DFT results

| Compound | Symmetry | Case | experiment | Method | Remark | Highest phonon wavenumber at q = 0 (without LO–TO splitting) [1/cm] |
|---|---|---|---|---|---|---|
| Bi2Te3 | - | sheet, -0.5% biaxial strain in its plane | - | PET-OMat-S+D3(BJ) (machine-learned potential) | without LO-TO splitting | 150 |
| B$_{3}$PAs$_{2}$ | Imm2 | under biaxial strain of +1.6% in the (100) plane | - | PBEsol | without LO-TO splitting | 742 |
| MgZnAl$_{4}$O$_{8}$ | F-43m | - | - | MACE-MPA-0+D3(BJ) (machine-learned potential) | without LO-TO splitting | 746 |
| boron nitride (BN) | - | freestanding sheet | - | rSCAN | without LO-TO splitting | 1379 |
| Mn6AgAlC2 | P4/mmm | - | - | PET-OMat-S (machine-learned potential) | without LO-TO splitting | 670 |
| Sb2Se2Te | R-3m | +1% biaxial strain in the (0001) plane | - | PBE+D3 | without LO-TO splitting | 186 |
| LaB6 | Pm-3m | - | highest zone-centre phonon 1234 cm⁻¹ (powder, Raman scattering) | PBEsol+SOC | without LO-TO splitting | 1287 |
| Si$_{5}$C$_{4}$Ge | P3m1 | - | - | MACE-MPA-0 (machine-learned potential) | without LO-TO splitting | 834 |
| Mg$_{5}$ZnO$_{6}$ | Cmmm | +1% biaxial strain in (001), no Poisson relaxation | - | PBEsol | without LO-TO splitting | 550 |
| GeSiC2 | P3m1 | +3.6% biaxial strain in the (11-20) plane | - | PBEsol | without LO-TO splitting | 720 |
| HfZr$_{2}$NbS$_{8}$ | Pmm2 | - | - | SevenNet-l3i5 (machine-learned potential) | without LO-TO splitting | 381 |
| SnC$_{7}$ | P-43m | - | - | PBEsol | without LO-TO splitting | 1163 |
| GaAl$_{2}$As$_{3}$ | Imm2 | at p = 6 GPa | - | PBEsol | without LO-TO splitting | 389 |
| rock salt silver chloride | Fm-3m | under biaxial strain of -1% in the (111) plane | unstrained AgCl (Fm-3m): highest zone-centre phonon 119 cm⁻¹ (25 K, far-infrared reflection) | PBE | without LO-TO splitting | 100 |
| PdPt$_{2}$Ni$_{3}$Si$_{6}$ | P4mm | - | - | SevenNet-l3i5 (machine-learned potential) | without LO-TO splitting | 447 |
| HfMoN$_{2}$ | P-6m2 | - | - | r2SCAN | without LO-TO splitting | 487 |
| L10 PdPt | P4/mmm | - | - | PBE | without LO-TO splitting | 200 |
| CrPO$_{5}$ | P4/n | - | - | MACE-MPA-0 (machine-learned potential) | doubtful: it relaxed to a cell whose proportions differ from the given one's by over 8%; without LO-TO splitting | 974 |
| TiSiC2 | R3m | - | - | r2SCAN+D3(BJ)-ATM | without LO-TO splitting | 775 |
| Cs2KYCl6 | Fm-3m | - | - | PBEsol | without LO-TO splitting | 286 |
| L10 CoPt | P4/mmm | - | - | SevenNet-0 (machine-learned potential) | without LO-TO splitting | 161 |
| nickel monoboride (NiB) | P6$_{3}$/mmc | - | - | PBEsol | without LO-TO splitting | 1017 |
| cubic CsHgCl$_{3}$ | - | - | - | PBE+D3(BJ) | without LO-TO splitting | 218 |
| Al$_{8}$Te$_{2}$Se$_{3}$S$_{3}$ | P3m1 | - | - | PBE+D3(BJ) | without LO-TO splitting | 464 |